Computed values

Calculations on W3GeSi5 (Fmm2, no. 42) (+4.5% biaxial strain parallel to (001)) with DFT-PBEsol (remark: doubtful: the average over energy may be far from the value at the Fermi level itself, and can even change the other way) yield a density of states within about 0.2 eV of the Fermi level of 0.109 states/eV per atom.
Calculations on In3GaAl2N6 (Cm, no. 8) (biaxially strained by +2.4% in the (001) plane, cell otherwise fixed) with rev-vdW-DF2 yield a hole mass (harmonic mean over directions) of 0.322 m_e.
Calculations on rutile vanadium(IV) oxide with DFT-PBEsol yield a density of states at the Fermi level of 0.479 states/eV per atom, a spin polarisation near the Fermi level of 87.14 % and a largest spin moment on one atom of 1.015 μB.
With DFT-PBE, we obtain for MgCd2O3 (Imm2, no. 44) an energy of formation of -1.54 eV per atom.
Calculations on B2NP (P3m1) with DFT (LDA) yield a shear modulus (Hill average) of 201.3 GPa, a Young's modulus (Hill average) of 466.3 GPa, an elastic constant C11 of 486.2 GPa, an elastic constant C12 of 84.92 GPa and an elastic constant C13 of 59.90 GPa.
With CHGNet 0.3.0 (machine-learned potential), we obtain for barium monoferrite (BaFe2S4) (-2% uniaxial deformation along [100]) an energy relative to the unstrained cell of 0.168 meV/atom and a uniaxial stress, positive in tension of -0.168 GPa.
With DFT-PBEsol, we obtain for Ti3V3C4Si2 (P3m1, no. 156) a volume of 11.0 Å³ per atom.
With DFT-r2SCAN, we obtain for AuSn2Bi2 (C222, no. 21) a density of states within about 0.2 eV of the Fermi level of 0.512 states/eV per atom.
Calculations on Al5Sb4As (R3m) with SevenNet-l3i5 (machine-learned potential) yield a lowest optical phonon at the zone centre (negative if imaginary) of 33.00 cm⁻¹.
With DFT-PBEsol, we obtain for GeSi3C3Sn (Cm, no. 8) (+0.75% biaxial strain parallel to (001)) a calculated band gap of 0.00 eV.
With DFT-PBE, we obtain for L10 PdAu (remark: doubtful: the average over energy may be far from the value at the Fermi level itself, and can even change the other way) a density of states within about 0.4 eV of the Fermi level of 0.718 states/eV per atom.
With DFT-PBEsol, we obtain for Ti2SnO6 (C2, no. 5) (remark: doubtful) a mean electron mass of 2.15 electron masses.
With DFT (LDA), we obtain for TaNbCN (P4/mmm) a density of states within about 0.2 eV of the Fermi level of 0.399 states/eV per atom and a mean Fermi velocity of 8.576 10⁵ m/s.
Calculations on manganese(II) chromite (MnCr2O4) (I41md, no. 109) with WC yield a calculated band gap of 1.18 eV. Measurements on MnCr2O4 (Fd-3m) find a band gap of 2.5 eV (single crystal, 10 K, optical conductivity onset from reflectivity).
With TPSS, we obtain for Cu3Au-type PdAu3 (-1.5% uniaxial deformation along [001]) (remark: doubtful) a density of states within about 0.2 eV of the Fermi level of 0.310 states/eV per atom.
With DFT (LDA), we obtain for PdIn (Pm-3m, no. 221) (-3% uniaxial deformation along [110]) a calculated band gap of 0.00 eV. When unstrained PdIn (B2, Pm-3m) is measured, the band gap is 0 eV (a metal, no gap).
Calculations on HfTi3N4 (R-3m) (+2% uniaxial strain along [0001]) with PET-MAD-S 1.6 (machine-learned potential) yield a volume of 10.2 Å³ per atom.
With MACE-MPA-0 (machine-learned potential), we obtain for AlB3N4 (R3m, no. 160) a volume of 7.1 Å³ per atom.
Calculations on FeNi2 (Cmmm) (-1.5% biaxial strain in the (100) plane) with DFT-PBE yield a lattice constant a of 3.597 Å, a lattice constant b of 10.51 Å, a lattice constant c of 3.504 Å, a density of 8.687 g/cm³, a mean distance to the nearest neighbour of 2.472 Å and a shortest distance from Fe to its first shell of neighbours of 2.468 Å. Experimentally, unstrained FeNi2 (awaruite, Pm-3m) has a density of 8.1 g/cm³ (natural mineral, specific gravity, minor Co, S and SiO2).
With DFT-PBEsol, we obtain for Mg3ZnS4 (Cm, no. 8) an energy of formation of -1.27 eV per atom.
With MACE-MPA-0 (machine-learned potential), we obtain for rubidium hexachlorotellurate(IV) (Rb2TeCl6) (Fm-3m, no. 225) a volume of 33.2 Å³ per atom. In experiments on Rb2TeCl6 (Fm-3m), the volume is 29.66 Å³/atom (diffraction).
With DFT-r2SCAN, we obtain for CaTiO3 (Pm-3m) (on the lattice of SrTiO3) a Poisson's ratio (Hill average) of 0.235, a longitudinal speed of sound in a polycrystal of 8.910 km/s, a transverse speed of sound in a polycrystal of 5.246 km/s and an elastic Debye temperature of 757.6 K. As measured, CaTiO3 (perovskite, Pnma) has a longitudinal speed of sound of 8.84 km/s (isotropic aggregate value). As measured, unstrained CaTiO3 (Pnma) has a Debye temperature of 750 K. As measured, unstrained CaTiO3 (orthorhombic, Pnma) has a transverse speed of sound of 5.07 km/s (polycrystal). As measured, unstrained CaTiO3 (perovskite, Pnma) has a Poisson's ratio of 0.25.
With rigid-ion Morse (force field), we obtain for MgZn2O3 (P63mc, no. 186) (+1.6% uniaxial deformation along [1-100]) a volume of 11.8 Å³ per atom.
With DFT-r2SCAN, we obtain for Ni3Zn3GaAs (Amm2) a density of states within about 0.2 eV of the Fermi level of 0.414 states/eV per atom.